According to WC, a sheet of Ge3 Hf1 S2 Se6 has a mean density of states in a window of roughly ±0.2 eV centred on E_F of 0.276 states/eV per atom. At the GFN1-xTB (tight binding) level, C2 Ge1 Si1 (P-6m2, No. 187) (at 8 GPa) shows a V/N of 14 A^3/atom. According to PBE, quartz-type GeO2 has a V/N of 14 A^3/atom. In the lab, it shows a volume of 13.54 Å³/atom (298 K, diffraction). According to PBEsol, Al3GaAs4 (P-43m) (remark: doubtful) has a total (electronic + ionic) dielectric constant of 13. According to LDA, F6 Pb2 Zn1 (I4/mmm, No. 139) has a bulk modulus K of 92 GPa. At the PBEsol level, BaCuSF (P4/nmm) (on the lattice of BaCuSeF) (remark: without LO-TO splitting) shows a highest phonon wavenumber at q = 0 (without LO–TO splitting) of 268 1/cm. At the GW (G₀W₀@PBE) level, B1 RbF shows a theoretical VBM–CBM gap of 8.8 eV. Experiment gives it a band gap of 10.4 eV. According to WC, Ca1 Sn1 (Cmcm, No. 63) has a formation energy from the elements of -0.7 eV/atom. Measurements on it find a formation enthalpy of -38 kcal/mol (298 K). According to PBEsol, Mg5 O6 Zn1 (C2/m, No. 12) (-2.4% uniaxial strain along [100]) has a first-shell Zn bond distance (max.) of 2.152 Å and a mean transverse strain ε_trans of 0.656 %. According to HSE06@PBE, Sb2 Se3 (Pnma, No. 62) (-0.75% biaxial strain in the (100) plane) has a theoretical minimum direct band gap of 1.219 eV. Experiment gives unstrained Sb2 Se3 (orthorhombic, Pnma) a smallest direct gap of 1.17 eV (298 K). According to SevenNet-l3i5 (machine-learned potential), TaMo (Cmmm) has a formation energy from the elements of -0.1 eV/atom. At the PBE level, LaInS3 (P3m1) (remark: without LO-TO splitting) shows a highest phonon wavenumber at q = 0 (without LO–TO splitting) of 258 1/cm. According to HSE06@PBE, Br1 Ca1 Cs1 I2 (Pmmm, No. 47) has a theoretical VBM–CBM gap of 4.8 eV. At the PBE level, InSb (Immm) (-1% biaxial strain in the (100) plane) shows a mean density of states in a window of roughly ±0.2 eV centred on E_F of 0.418 states/eV per atom, a mean magnitude of the group velocity on the Fermi surface of 11.80 10⁵ m/s, a strain energy per atom of 2.017 meV per atom and an average of the two in-plane principal stresses (tension taken as positive) of -0.979 GPa. According to HSE06, O5 P1 V1 (C2/m, No. 12) has a theoretical minimum direct band gap of 3.561 eV. At the HSE06 level, Ge1 O4 Zr1 (Cmmm, No. 65) shows a theoretical VBM–CBM gap of 3.0 eV. At the PBE level, brookite (TiO2) (-1% uniaxial strain along [010]) shows a first-shell Ti bond distance (max.) of 2.091 Å and a mean transverse strain ε_trans of 0.351 %. According to MACE-MPA-0 (machine-learned potential), a sheet of MgPbO2 has a lowest Γ-point phonon frequency excluding acoustic modes (imaginary reported as negative) of 166.1 1/cm. According to PBEsol, a sheet of As2 Te3 (+1.6% biaxial strain in its plane) has a theoretical minimum direct band gap of 0.745 eV. At the PET-MAD-S 1.6 (machine-learned potential) level, Cs2 Ga1 I6 Li1 (P4/mmm, No. 123) shows a formation energy from the elements of -1.3 eV/atom. According to r²SCAN, PtCu5 (P2/m) (remark: doubtful: it includes the strain energy of another functional's geometry) has a formation energy from the elements of -0.1 eV/atom. According to r²SCAN, Cd1 Hg1 S1 Te1 (R3m, No. 160) (+3% biaxial strain in the (0001) plane) (remark: without LO-TO splitting) has a highest phonon wavenumber at q = 0 (without LO–TO splitting) of 252 1/cm. According to PBEsol, Pt1 Si1 Zr1 (Pnma, No. 62) (-1.5% biaxial strain in the (001) plane) has a first-shell Pt bond distance (max.) of 2.514 Å and a strain perpendicular to the (001) plane of 1.101 %. At the rSCAN level, Ag1 Cu2 Sn1 (Fm-3m, No. 225) (on the lattice of Cu2NiSn) shows a mean density of states in a window of roughly ±0.2 eV centred on E_F of 0.183 states/eV per atom and a mean magnitude of the group velocity on the Fermi surface of 13.98 10⁵ m/s.